First-principles data

InAlSb2 (R3m) by PET-OMat-S (machine-learned potential) -> cell volume per atom 33.2 Å3/atom
La2NAs (P3m1) by PET-OMat-S (machine-learned potential) -> cell volume per atom 29.5 Å3/atom
PbPt (P63/mmc) by PBEsol -> cell volume per atom 21.9 Å3/atom [measured: volume 21.49 Å³/atom (diffraction)]
Ti3Hf2CN4 (R-3m) by SevenNet-l3i5 (machine-learned potential) -> cell volume per atom 10.6 Å3/atom
ScAlN2 (P4/mmm), +2% uniaxial strain along [100] by PET-OMat-S (machine-learned potential) -> cell volume per atom 10.3 Å3/atom
Al4NiPt3 (R3), -1.5% uniaxial strain parallel to [11-20] by PBE -> cell volume per atom 14.2 Å3/atom
Ge3Si3N8 (Pm), (100) plane strained biaxially by -1.2% by MACE-MPA-0 (machine-learned potential) -> cell volume per atom 11.4 Å3/atom
TaBiSr2O6 (I4/m) by MACE-MPA-0 (machine-learned potential) -> cell volume per atom 15.3 Å3/atom
ZnCdMgO3 (P21), (001) plane strained biaxially by +3% by MACE-MPA-0+D3(BJ) (machine-learned potential) -> cell volume per atom 13.3 Å3/atom
indium monosulfide (InS) (R3m) by LDA -> cell volume per atom 25.0 Å3/atom [measured: InS (Pnnm): volume 23.29 Å³/atom (diffraction)]
Al2PAs (R3m) by r²SCAN -> cell volume per atom 21.7 Å3/atom
Ag5Au3 (Pm) by SevenNet-0 (machine-learned potential) -> cell volume per atom 18.1 Å3/atom
AlNiAuPt (Pmmm), at 9 GPa by PBEsol -> cell volume per atom 13.3 Å3/atom
Zn5V4 (I4/mmm), (001) plane strained biaxially by -0.8% by LDA -> cell volume per atom 12.7 Å3/atom [measured: unstrained Zn5V4 (I4/mmm): volume 14.22 Å³/atom (diffraction)]
SiIn (P63mc) by PBE -> cell volume per atom 27.6 Å3/atom
C54 TiSi2 (Fddd) by PBE -> cell volume per atom 14.2 Å3/atom [measured: volume 14.14 Å³/atom (diffraction)]
Pb5Se3Te2 (C2/m), +0.5% biaxial strain in the (001) plane by GFN1-xTB (tight binding) -> cell volume per atom 27.6 Å3/atom
SbVP2Br2 (P-6m2) by PBE+D3(BJ) -> cell volume per atom 23.0 Å3/atom
Co8RhIr (P3m1), (0001) plane strained biaxially by +0.75% by MACE-MPA-0 (machine-learned potential) -> cell volume per atom 12.0 Å3/atom
SbNbP2Cl2 (P-6m2), at 2 GPa by PBE+D3(BJ) -> cell volume per atom 22.4 Å3/atom
TaHfC2 (R-3m) by PBE -> cell volume per atom 11.8 Å3/atom
rock-salt lanthanum monosulfide by PBE -> cell volume per atom 25.4 Å3/atom [measured: volume 24.24 Å³/atom (diffraction)]
MoWO6 (P21/m), 33% unlike-species pairs, P21/m ordering by rev-vdW-DF2 -> cell volume per atom 12.7 Å3/atom
AuN2 (Fmmm) by r2SCAN+rVV10 -> cell volume per atom 15.0 Å3/atom
AuNi (R-3m) by PET-OMat-S (machine-learned potential) -> cell volume per atom 14.5 Å3/atom
InCuCl4 (P2/m) by PET-OMAD-S+D3(BJ) (machine-learned potential) -> cell volume per atom 21.1 Å3/atom
Cd2AsCl (P3m1) by PBE -> cell volume per atom 31.1 Å3/atom
Al3PAs2 (Imm2), -2% uniaxial strain parallel to [010] by GFN1-xTB (tight binding) -> cell volume per atom 21.3 Å3/atom
MgCd2S3 (P3m1) by SevenNet-l3i5 (machine-learned potential) -> cell volume per atom 25.1 Å3/atom
ZrSi4C3Ge2 (R3m) by CHGNet 0.3.0 (machine-learned potential) (remark: doubtful: it relaxed to a cell whose proportions differ from the given one's by over 8%) -> cell volume per atom 14.2 Å3/atom
Hf2BaSrO6 (P4/mmm) by AM05 -> cell volume per atom 14.1 Å3/atom
HgPbS2 (R-3m) by PET-MAD-S 1.6 (machine-learned potential) -> cell volume per atom 23.8 Å3/atom